First-principles data

Crystal; Space group; System; observed; Theory; Calculated band-gap energy [eV]
tantalum selenide TaSe2; P-6m2, no. 187; (0001) in-plane biaxial strain of -1%; unstrained TaSe2 (P63/mmc): band gap = 0 eV (a metal, no gap); rVV10; 0.0
V-Mn-Al compound VMnAl; I4mm, no. 107; -; -; HISS; 0.0